DFT results

FeNaK2F6 (space group Fm-3m) by PBEsol => highest spin magnetic moment among all atomic sites 4.125 Bohr magnetons
MnInF3 (space group P-1) by PBEsol (remark: not the ground state; doubtful: it relaxed to a cell whose proportions differ from the given one's by over 8%) => highest spin magnetic moment among all atomic sites 4.265 Bohr magnetons
KMoPO5Cl (space group P4/nmm), (100) surface, 12.9 Å film by r2SCAN => highest spin magnetic moment among all atomic sites 0.499 Bohr magnetons
MnSr3N3 (space group Cmcm) by r2SCAN => highest spin magnetic moment among all atomic sites 1.672 Bohr magnetons
MgV4S8 (space group F-43m), (001) surface, 4.9 Å film by PBEsol => highest spin magnetic moment among all atomic sites 1.298 Bohr magnetons
Al2V2O7 (space group C2/c) by HSE06 => highest spin magnetic moment among all atomic sites 0.816 Bohr magnetons
Mn3Ta (space group P3m1), neutral vacancy on the Ta sublattice (VTa) (next to 12 Mn and 4 Ta), 36-site supercell by r2SCAN+rVV10 (remark: not the ground state; doubtful) => highest spin magnetic moment among all atomic sites 3.616 Bohr magnetons
Li3SbNi2O6 (space group C2/m), (010) facet, 13.4 Å slab by HSE06 => highest spin magnetic moment among all atomic sites 1.729 Bohr magnetons
BaSrBi2NiTe2O12 (space group R3) by N12-SX => highest spin magnetic moment among all atomic sites 1.738 Bohr magnetons
scheelite-type strontium molybdate (space group I41/a), substitutional Ta on the Mo site (TaMo), 1 of 4 replaced by r2SCAN+D3(BJ)-ATM (remark: doubtful: the cell may not be fully relaxed) => highest spin magnetic moment among all atomic sites 0.236 Bohr magnetons
YUO4 (space group I41/amd) by PBEsol => highest spin magnetic moment among all atomic sites 0.890 Bohr magnetons
CuLiNaF6 (space group P312), (11-20) facet, 5.0 Å slab by HSE03 => highest spin magnetic moment among all atomic sites 0.561 Bohr magnetons
V3BaO8 (space group P21/m) by LDA => highest spin magnetic moment among all atomic sites 0.760 Bohr magnetons
V2Ga2O7 (space group C2/m) by LDA => highest spin magnetic moment among all atomic sites 0.922 Bohr magnetons
α-NiMoO4 (space group C2/m) by r2SCAN+rVV10 => highest spin magnetic moment among all atomic sites 1.654 Bohr magnetons [measured: ordered moment 1.45 μB (for Ni, 1.5 K, neutron powder diffraction)]
MgCd3Sn2O8 (space group Imm2), In substituting for Sn, 1 in 4 by r2SCAN => highest spin magnetic moment among all atomic sites 0.178 Bohr magnetons
Fe3Mg2P (space group R-3m), neutral vacancy on the Fe sublattice (VFe), 24-site supercell by HSE06 (remark: not the ground state) => highest spin magnetic moment among all atomic sites 2.814 Bohr magnetons
Ta2O5 (tantalum pentoxide) (space group Pmmn), substitutional Cr on the Ta site (CrTa), doped with 6.25% chromium by r2SCAN (remark: doubtful: differences from other cells or methods may come from unequal k-meshes, smearings or other settings) => highest spin magnetic moment among all atomic sites 0.944 Bohr magnetons
Al15Cd4GeAs16S4 (space group R3m) by PBEsol (remark: doubtful: the moment doesn't fit the electron count, so bands are partly filled on this k-mesh) => highest spin magnetic moment among all atomic sites 0.101 Bohr magnetons
Li2ReI6 (space group P-31m) by HSE06 (remark: not the ground state) => highest spin magnetic moment among all atomic sites 2.289 Bohr magnetons
UGeO4 (space group I41/a), (001) surface, 11.0 Å film by MS-B86bl => highest spin magnetic moment among all atomic sites 2.058 Bohr magnetons
CoCrS2Br2 (space group P21/m), sheet, 2 layers by rev-vdW-DF2 => highest spin magnetic moment among all atomic sites 2.830 Bohr magnetons
Gd2Te3 (gadolinium(III) telluride) (space group Pnma), (100) facet, 11.9 Å slab by LDA+U => highest spin magnetic moment among all atomic sites 6.909 Bohr magnetons
MnLa2MgO6 (space group R-3), (11-20) facet, 8.2 Å slab by r2SCAN+rVV10 (remark: doubtful: the result may have an error that comes from the set-up or the analysis) => highest spin magnetic moment among all atomic sites 2.553 Bohr magnetons